First-principles data

| formula | space group | system | functional | remark | result | observed |
|---|---|---|---|---|---|---|
| monoclinic Bi8Te3 | C2/m | indium-on-bismuth substitution (site 4 of 4), 1-in-24 replacement | rVV10 | doubtful | ΔE_sub 0.63 eV | - |
| Ta4NbW3Ir2 | Amm2 | - | rMS-RPBEl | - | DOS within ~0.4 eV of E_F 0.675 states/eV per atom | - |
| tetragonal RhNi3Pd2 | P4/mmm | - | r²SCAN | - | DOS within ~0.4 eV of E_F 1.082 states/eV per atom; spin polarization ratio near the Fermi energy -60.06 %; largest single-site spin moment (m_max) 0.992 Bohr magnetons | - |
| monoclinic Cu2CdSnS3Se | Cm | neutral copper-site vacancy, 32-site supercell | HSE06 | - | calculated widest band gap in the vicinity of the Fermi level 1.190 eV; calculated HOMO-LUMO gap 0.000 eV | - |
| Ta2W3Mo2 | C2/m | neutral W vacancy (next to 2 Mo, 4 Ta and 2 W), 28-atom cell | MS-B86bl | - | DOS within ~0.4 eV of E_F 0.590 states/eV per atom | - |
| CdSiP2 | I-42d | neutral P vacancy, 40-atom cell | HSE06 | - | calculated widest band gap in the vicinity of the Fermi level 0.899 eV; calculated HOMO-LUMO gap 0.000 eV | undoped CdSiP2 (I-42d): band gap = 2.2 eV |
| trigonal In5GaP4Sb2 | P3m1 | neutral indium-site vacancy (site 3 of 5), 36-site supercell | vdW-DF | doubtful | net μ_spin per cell 0.332 Bohr magnetons; largest single-site spin moment (m_max) 0.053 Bohr magnetons | - |
| CuGePSe | R3m | (11-20) surface, 17.3 Å film | HSE06 | doubtful | EA 4.71 eV | - |
| trigonal TaMoAs2 | P-3m1 | (10-10)-oriented surface, 5.7 Å thick layer | HSE06 | - | calculated energy band gap 0.00 eV | - |
| K2FeO6I | Fm-3m | neutral He interstitial, 40-atom cell | r2SCAN+rVV10 | not the ground state | net μ_spin per cell 20 Bohr magnetons; largest single-site spin moment (m_max) 4.027 Bohr magnetons | - |
| tetragonal Sr2YRh4Sb3 | P-4m2 | neutral native antimony interstitial, 30-site supercell, all Δμ = 0 relative to the elemental phases | PET-OMat-S (machine-learned potential) | - | defect formation energy 0.88 eV | - |
| monoclinic La2ScTiO6 | P2_1/c | (010)-oriented surface, 11.3 Å thick layer | PBEsol | - | vacuum work function 2.62 eV | - |
| tetragonal CaAu4Ag2 | I4/mmm | (101)-oriented surface, 4.3 Å thick layer | r2SCAN+SOC | doubtful: it includes the strain energy of another functional's geometry | surface energy 1.04 J m⁻² | - |
| Bi2Ge3O9 | P63/m | - | r²SCAN | doubtful: it includes the strain energy of another functional's geometry | E_form -1.65 eV atom⁻¹ | - |
| trigonal Cs2CeCl6 | P-3m1 | - | PBEsol | - | E_form -2.11 eV atom⁻¹ | Cs2CeCl6 (phase not stated): formation enthalpy = -1974.1 kJ/mol (298 K) |
| tetragonal Cs2GeCl5Br | I4mm | tellurium-on-bromine substitution, 1-in-4 replacement | HSE06 | doubtful | calculated widest band gap in the vicinity of the Fermi level 1.286 eV | - |
| CaMnIrGe2 | I-4m2 | (100) surface, 8.0 Å film | LDA | - | vacuum work function 3.72 eV | - |
| trigonal AgCu4Al3 | P3m1 | gold-on-copper substitution (next to 6 Al and 6 Cu), doped with 6.25% gold | r²SCAN | - | lattice parameter a 2.756 Å; c lattice constant 16.98 Å; mean dopant-site bond length (CN = 12) 2.712 Å; relative variation of the volume per atom 1.479 % | - |
| Au5Sn | R32 | Mo substituting for Sn, 1 in 4 | MS-B86bl | doubtful: it includes the strain energy of another functional's geometry | ΔE_sub 1.77 eV | - |
| MnFe6Ga6 | Immm | neutral Ga vacancy (6-fold site), 26-atom cell | PBEsol+DMFT | - | long-time d-shell moment in the paramagnet (maximum over sites) 3.386 Bohr magnetons; instantaneous d-shell moment (maximum over sites) 3.570 Bohr magnetons | - |
| tetragonal MoCo8 | I4/mmm | - | PBEsol+DMFT | - | long-time d-shell moment in the paramagnet (maximum over sites) 0.644 Bohr magnetons; instantaneous d-shell moment (maximum over sites) 1.795 Bohr magnetons | - |
| hexagonal Sc3Hf3MnTeSe | P-6 | - | r2SCAN+rVV10 | - | magnetization M 0.31 Bohr magnetons per atom | - |
| CsCl-type USb | - | (110)-oriented surface, 13.0 Å thick layer | rVV10 | - | DOS within ~0.2 eV of E_F 1.622 states/eV per atom; spin polarization ratio near the Fermi energy 81.63 %; largest single-site spin moment (m_max) 2.631 Bohr magnetons | - |
| bct Si | I4/mmm | - | PBEsol | - | average volume per atom 21.3 A^3/atom | Si (Fd-3m): volume = 20.02 Å³/atom (300 K, diffraction) |